Experiment gives BaCl2 (Fm-3m) a volume of 32.95 Å³/atom (diffraction).
Task: estimate the PBE result for cubic BaCl2 (Fm-3m).
Answer: volume 33.5 Å³ per atom

Task: estimate the r²SCAN result for Ni2MnAl (Fm-3m).
Answer: density 6.91 g/cm³, energy above competing phases -16 meV/atom, cohesive energy 4.53 eV/atom and states at Fermi level 0.77 per eV per atom

Q: What does r2SCAN+U give for Rb3Cr4F12 (rubidium chromium fluoride) (R-3m)?
A: The density is 4.07 g/cm³.

Q: What does PBE give for KLiAlF5 (C2/c)?
A: The formation energy is -3.26 eV per atom.

Q: What does r²SCAN give for NaVS2 (R3m)?
A: The magnetic moment is 0.00 μB per atom.

Q: What does r²SCAN give for La5ScSb3 (lanthanum scandium antimonide) (I4/mmm)?
A: The formation energy is -1.06 eV per atom.

Task: estimate the r2SCAN+rVV10 result for MgSeO3·6H2O (R3).
Answer: volume 8.3 Å³ per atom

Q: What does PBE give for intermetallic Co2BeAl2 (I4/mmm)?
A: The formation energy is -0.34 eV per atom.

Experimentally, AlSb (F-43m) has a shear modulus of 31.1 GPa (zincblende, isotropic polycrystal average) and a Young's modulus of 79.4 GPa (zincblende, isotropic polycrystal average).
Task: estimate the r2SCAN+rVV10 result for AlSb (F-43m).
Answer: shear modulus 32 GPa and Young's modulus 82 GPa

Task: estimate the r2SCAN+U result for RbPdVF6 (rubidium palladium vanadium fluoride) (F-43m).
Answer: magnetic moment 0.44 μB per atom

Task: estimate the PBE result for Ba2SrMoO6 (barium strontium molybdenum oxide) (I4/m) (no spin).
Answer: volume 16.0 Å³ per atom

Task: estimate the r²SCAN result for ZnMnN2 (zinc manganese nitride) (P1).
Answer: largest atomic moment 3.05 μB, magnetisation 0.00 T, size of the spin polarisation at Fermi level 0.0 % and lead of parallel spins over the best other order -17.1 meV per magnetic atom

Task: estimate the r2SCAN+rVV10 result for Fr4SnBi2Te (francium tin bismuth telluride) (Cm).
Answer: volume 58.4 Å³ per atom

Task: estimate the r²SCAN result for NaSiH2 (P-3m1).
Answer: density 1.19 g/cm³, energy above competing phases 71 meV/atom and cohesive energy 2.68 eV/atom

Task: estimate the PBE result for Fe2Hf3Ta2O13 (iron hafnium tantalum oxide) (Cm).
Answer: volume 13.6 Å³ per atom

Task: estimate the HSE06 result for Cs2PbO2 (cesium lead oxide) (P-1).
Answer: theoretical least direct gap 2.70 eV and theoretical band gap with spin-orbit coupling 2.69 eV

Q: What does PBE give for Pd2In (Pnma)?
A: The volume is 17.0 Å³ per atom.

Task: estimate the optB86b-vdW result for CsGaCl4 (Pmn21).
Answer: formation energy -1.68 eV per atom

Task: estimate the r²SCAN result for intermetallic MgMn6Sn6 (P6/mmm).
Answer: volume 19.6 Å³ per atom

Q: What does r2SCAN+rVV10 give for Zn2Ni3O6 (zinc nickel oxide) (C2/m)?
A: The theoretical band gap is 0.00 eV.

Q: What does r2SCAN+U give for Li3FeF6 (lithium iron fluoride) (C2) (remark: the magnetic order is undecided)?
A: The magnetic moment is 0.00 μB per atom.

Task: estimate the r2SCAN+rVV10 result for HgPdF6 (mercury palladium fluoride) (R-3).
Answer: magnetic moment 0.00 μB per atom

Q: What does PBE give for ZrCrP (zirconium chromium phosphide) (Pnma)?
A: The density is 6.44 g/cm³, the energy above competing phases is 4 meV/atom, the cohesive energy is 5.55 eV/atom and the states at Fermi level is 0.51 per eV per atom.

Q: What does r2SCAN+rVV10 give for CsRbBe2V2O8 (P-3m1)?
A: The formation energy is -2.69 eV per atom.